LaHfNbO6 (P312, trigonal)
functional: r²SCAN
ρ: 6.559 g/cm3
average nearest-neighbour interatomic distance: 2.054 Å
unit cell dimension a: 5.382 Å
cell parameter along the c axis: 5.110 Å
mean bond length between the Nb site and its 6 nearest neighbours: 1.994 Å

MnMo5 (Cmmm, orthorhombic)
functional: OFR2
remark: not the ground state
electronic DOS in a window of about ±0.2 eV centered on the Fermi energy: 0.869 states/eV per atom
spin polarization ratio near the Fermi energy: 38.73 %
largest local spin magnetic moment μ_spin: 2.644 μB

KScS2 (P63/mmc, hexagonal)
functional: WC
computed electronic band gap: 1.71 eV

B2 TiRu (Pm-3m, cubic), -1.5% strain along the [111] axis, no transverse cell relaxation
functional: SCAN+rVV10
electronic DOS in a window of about ±0.2 eV centered on the Fermi energy: 0.217 states/eV per atom
average Fermi velocity: 7.167 10⁵ m/s
energy relative to the unstrained structure: 3.962 meV per atom
tension-positive uniaxial stress: -5.388 GPa

V6MnCo (Cmmm, orthorhombic), Cmmm configuration
functional: r²SCAN
formation energy: -0.09 eV per atom

Sr2PdLi (P4/mmm, tetragonal)
functional: HSE
electronic DOS in a window of about ±0.2 eV centered on the Fermi energy: 0.452 states/eV per atom
average Fermi velocity: 7.251 10⁵ m/s

AuAsSe (P21/m, monoclinic), external pressure of 4.5 GPa
functional: r²SCAN
remark: doubtful
shortest Se nearest-neighbour distance: 2.651 Å
longest Se bond length in the first coordination shell: 2.947 Å

Rb2AgRhF6 (Fm-3m, cubic)
functional: PET-MAD-S 1.6+D3(BJ) (machine-learned potential)
cell volume per atom: 16.2 Å³/atom

Nb2MnFeIr2Al2 (P-4m2, tetragonal)
functional: r²SCAN
compression modulus: 228 GPa

C20H14N2O8 (P-1), at 4 GPa
functional: LDA
cell volume per atom: 7.8 Å³/atom
expt.: C20H14N2O8 (P-1) at ambient pressure: volume = 9.84 Å³/atom (296 K, diffraction)

Cd8Te3Se5 (Cm, monoclinic)
functional: rVV10
formation energy: -0.40 eV per atom

InI3, freestanding sheet
functional: WC
E_vac − E_CBM: 4.49 eV

LuNb2Al4 (I4/mmm, tetragonal), +3% equibiaxial strain in (001)
functional: r2SCAN+SOC
cell volume per atom: 18.8 Å³/atom

CoCuAl (F-43m)
functional: SOGGA
electronic DOS in a window of about ±0.2 eV centered on the Fermi energy: 0.862 states/eV per atom
average Fermi velocity: 2.949 10⁵ m/s

NiPtBi3 (P21/m, monoclinic), -0.75% uniaxial deformation along [001]
functional: r²SCAN
longest Ni bond length in the first coordination shell: 2.893 Å

Rh7Ag (Fm-3m, cubic), +1.2% equibiaxial strain in (001)
functional: PET-MAD-S 1.6 (machine-learned potential)
energy relative to the unstrained structure: 3.956 meV per atom
direction-averaged in-plane stress σip (positive for tension): 3.723 GPa

Rh4CoAl5 (P4/mmm)
functional: GGA-PBEsol
ρ: 7.869 g/cm3
average nearest-neighbour interatomic distance: 2.538 Å
unit cell dimension a: 2.950 Å
cell parameter along the c axis: 14.68 Å
average Rh-site bond length (first coordination sphere): 2.670 Å

Au2CO3 (P21/m, monoclinic)
functional: LDA
remark: doubtful: it includes the strain energy of another functional's geometry
formation energy: -0.58 eV per atom

Cu2CrGeSe4 (I-42m, tetragonal)
functional: GGA-PBEsol
net magnetic moment μ: 0.48 Bohr magnetons per atom

Zn3Ga3Si2TaO14 (P321), on the lattice of Zn3Al3Si2TaO14
functional: AK13
computed electronic band gap: 4.23 eV

TiNbPt3Al3 (Pmm2, orthorhombic)
functional: PET-OMat-S (machine-learned potential)
formation energy: -0.66 eV per atom

KMnC3N3 (Fm-3m)
functional: MN15-L
electronic DOS in a window of about ±0.4 eV centered on the Fermi energy: 0.213 states/eV per atom
spin polarization ratio near the Fermi energy: -99.95 %
largest local spin magnetic moment μ_spin: 1.774 μB

TiRh5 (Cmmm)
functional: LAK
remark: doubtful: it includes the strain energy of another functional's geometry
formation energy: -0.39 eV per atom

Al6GaP4As3 (R3m), +1.6% biaxial strain in the (0001) plane
functional: r2SCAN+D3(BJ)
mh* (harmonic average over directions): 0.320 m_e